Computed values

compound  symmetry  system  theory  remark  result  measured
AlSb  F-43m  +1.6% uniaxial strain along [110]  PET-MAD-S 1.6 (machine-learned potential)  without LO-TO splitting  highest zone-center phonon 305 cm⁻¹  unstrained AlSb (F-43m): highest zone-centre phonon = 319 cm⁻¹ (infrared reststrahlen reflectivity)
Sc2InAlO6  R3  +2% biaxial strain in the (0001) plane, other dimensions held  SevenNet-0 (machine-learned potential)  -  energy relative to the unstrained cell 12.37 meV/atom; mean in-plane stress, positive in tension 8.409 GPa  -
ordered HTa0.5Nb0.5O3  R-3  -  LDA  -  hole mass (harmonic mean over directions) 0.739 m_e  -
ordered In0.25Ga0.75As  Amm2  under biaxial strain of +4.5% in the (001) plane, other dimensions fixed  r2SCAN  without LO-TO splitting  highest zone-center phonon 230 cm⁻¹  -
Cu2GeO2  C2/c  -  PBE0  -  calculated smallest direct gap 3.338 eV  -
Al2O6PbSr  P4/mmm  -  RPBE+D3  -  density of states within about 0.2 eV of the Fermi level 0.549 states/eV per atom  -
Zr2CN  P4/mmm  +1.2% biaxial strain in the (001) plane  SevenNet-l3i5 (machine-learned potential)  -  volume 13.0 Å³ per atom  -
ordered Ge0.75Si0.25O2  P2/m  biaxial ε_∥ = +2%, (100) plane  GW (G0W0 from PBE)  -  calculated smallest direct gap 4.178 eV  -
K2SnWO6  Fm-3m  -  r2SCAN  -  volume 12.7 Å³ per atom  -
Bi2GeTe4  I-4m2  -  PET-MAD-S 1.6 (machine-learned potential)  -  volume 33.7 Å³ per atom  Bi2GeTe4 (R-3m): volume = 29.61 Å³/atom (diffraction)
ordered Hf0.5Ti0.5NbC2  C2/m  biaxial ε_∥ = -1%, (100) plane  LDA  -  volume 10.7 Å³ per atom  -
CdLi2O4Si  C2221  uniaxial strain ∥ [001]: +1%  PBE  -  electron effective mass 0.48 electron masses  -
ordered Ge0.625Si0.375  Cm  uniaxial strain ∥ [010]: -2%  SevenNet-0 (machine-learned potential)  -  volume 22.2 Å³ per atom  -
WSSe  P-3m1  +2% uniaxial strain along [11-20], other dimensions held  PBE+D3(BJ)  doubtful  electron effective mass 0.55 electron masses  -
Ge2O6SnZr  I4mm  -  SevenNet-0 (machine-learned potential)  -  volume 13.9 Å³ per atom  -
ordered WS0.5Se1.5  -  atomically thin sheet, +0.8% in-plane uniaxial strain perpendicular to the shortest lattice vector  r2SCAN  -  hole mass (harmonic mean over directions) 0.414 m_e; energy relative to the unstrained cell 0.751 meV/atom; uniaxial stress, positive in tension 1.006 N/m  -
N2SZr2  P63/mmc  uniaxial strain ∥ [1-100]: -1.5%  HSE06@PBE  -  calculated smallest direct gap 2.831 eV  -
ordered Ta0.5Nb0.5MoP2  Imm2  -  PBE  -  formation energy -0.81 eV per atom  -
NaVPO5  C2/c  spins ferromagnetic  r2SCAN+rVV10  -  magnetic moment 0.12 μB per atom  -
O6S2Si  P21/c  -  SevenNet-l3i5 (machine-learned potential)  -  shear modulus (Hill average) 31.28 GPa; Young's modulus (Hill average) 73.63 GPa; Poisson's ratio (Hill average) 0.177; longitudinal speed of sound in a polycrystal 5.468 km/s; transverse speed of sound in a polycrystal 3.426 km/s; elastic Debye temperature 477.4 K  -
CGe2PbSi2  Imm2  -  PBEsol  -  formation energy 0.44 eV per atom  -
Ga7N6As  R3m  -  PBE  -  calculated band gap 0.00 eV  -
ordered In0.75Al0.25As0.75Sb0.25  Pmm2  -  PET-OMAD-S (machine-learned potential)  -  lowest optical phonon at the zone centre (negative if imaginary) 49.23 cm⁻¹  -
stishovite (silica)  P42/mnm  -  PBE  doubtful: it includes the strain energy of another functional's geometry  formation energy -2.52 eV per atom  formation enthalpy = -874.4 kJ/mol (stishovite, 298 K)
TmNi4P2  P42/mnm  -  PBE  -  lattice constant a 7.043 Å; lattice constant c 3.590 Å  -
Cr6BSnSi  P-6  -  BLYP  -  density of states within about 0.2 eV of the Fermi level 1.001 states/eV per atom  -
CaMgSi (calcium magnesium silicide)  Pnma  -  PBEsol  -  lattice constant a 7.391 Å; lattice constant b 4.406 Å; lattice constant c 8.226 Å; density 2.293 g/cm³; mean distance to the nearest neighbour 2.838 Å; shortest distance from Ca to its first shell of neighbours 3.066 Å  a = 7.441, b = 4.41, c = 8.292 Å (100 K, diffraction, on the paper's own axes)
B20 cobalt monosilicide  P213  -  PBE  -  volume 10.9 Å³ per atom  -
RuCo2Si6  P-3m1  -  MACE-MPA-0 (machine-learned potential)  -  bulk modulus 173 GPa  -
ordered Mg0.5Zn0.5O  P3m1  uniaxial strain ∥ [0001]: -1%  PBE  -  lattice constant a 3.310 Å; lattice constant c 5.156 Å; density 4.130 g/cm³; mean distance to the nearest neighbour 1.994 Å; shortest distance from O to its first shell of neighbours 1.985 Å; longest distance from O to its first shell of neighbours 2.007 Å  -
Co3NiSi8  C2/m  -1% uniaxial strain along [010]  GFN1-xTB (tight binding)  -  energy relative to the unstrained cell 0.460 meV/atom; uniaxial stress, positive in tension -1.085 GPa  -
ClPZn2  P3m1  -  SevenNet-l3i5+D3(BJ) (machine-learned potential)  -  formation energy -0.44 eV per atom  -